cubic PrH2, non-spin-polarized by DFT (r2SCAN) -> volume 14 Å³/atom [observed: PrH2 (Fm-3m): volume 13.99 Å³/atom (diffraction)]
triclinic Ba7Bi2V6O25 [P1] by DFT (r2SCAN) -> volume 15 Å³/atom
monoclinic MgCrN2 [C2/c] by DFT (r2SCAN) -> volume 9 Å³/atom
triclinic W4PoTe11O48 [P-1] by r2SCANh -> volume 12 Å³/atom
monoclinic Sr13Bi6O4 [Cm] by DFT (r2SCAN) -> volume 31 Å³/atom
Sc5Ir4Ga [Cmmm] by DFT (r2SCAN) -> volume 17 Å³/atom
pseudobrookite Sc2TiO5 by r2SCAN+rVV10 -> volume 12 Å³/atom
orthorhombic CuPS [Pna2_1] by DFT (r2SCAN) -> volume 17 Å³/atom
AuScSe2 [R-3m] by r2SCAN+rVV10 -> volume 26 Å³/atom
rhombohedral Ni4Al3Si2 [R-3m] by DFT (r2SCAN) -> volume 12 Å³/atom
CaYGaGeO6 [Pm] by DFT (r2SCAN) -> volume 11 Å³/atom
orthorhombic Sb3AsS6 [Pmc2_1] by r2SCAN+rVV10 -> volume 24 Å³/atom
Hf27Os26Cu [Pm-3m], no spin by DFT (r2SCAN) -> volume 17 Å³/atom
hexagonal Ba14Ag14Sb13P [P-6] by HSEsol -> volume 30 Å³/atom
orthorhombic V3B4 [Immm] by DFT (r2SCAN) -> volume 8 Å³/atom [observed: volume 8.62 Å³/atom (295 K, diffraction)]
hexagonal PaB2 [P6/mmm] by DFT (r2SCAN) -> volume 12 Å³/atom
rhombohedral CsBe2ScAl6V2O18 [R-3m] by DFT (r2SCAN) -> volume 12 Å³/atom
monoclinic Ca12Hf5GeO24 [P2/m] by DFT (r2SCAN) -> volume 13 Å³/atom
hexagonal HfO2 [P6_3/mmc] by HSE06+D3 -> volume 12 Å³/atom [observed: HfO2 (P21/c): volume 11.53 Å³/atom (diffraction)]
trigonal KTa8C4Se8 [P-3m1] by DFT (r2SCAN) -> volume 21 Å³/atom
tetragonal RbNaBa5Sc4Sn4 [I4mm] by r2SCAN+rVV10 -> volume 39 Å³/atom
tetragonal PdZn15Ge8Si8As32 [P-4] by r2SCANh -> volume 22 Å³/atom
Cu3VO4 [C2/c] by DFT (r2SCAN) -> volume 11 Å³/atom
Nb4Sb3Se4S4 [P-1] by r2SCAN+rVV10 -> volume 24 Å³/atom
In2Mo3O12 [R-3c] by r2SCAN+rVV10 -> volume 19 Å³/atom
orthorhombic CrTi23O48 [Pmmm] by r2SCAN+U -> volume 10 Å³/atom
orthorhombic PtIn3 [Cmcm] by DFT (r2SCAN) -> volume 22 Å³/atom
tetragonal Ta4Nb4NiBeSi2 [P4] by DFT (r2SCAN) -> volume 16 Å³/atom
Al15VTe8S16 [Pc] by r2SCAN+rVV10 -> volume 25 Å³/atom
orthorhombic Zn2GaTaN4 [Pbca] by DFT (r2SCAN) -> volume 12 Å³/atom
tetragonal SrScRh3Sn2 [P4/nmm] by r2SCAN+rVV10 -> volume 20 Å³/atom
CsHf20HTe8 [Pm] by r2SCAN+rVV10 -> volume 28 Å³/atom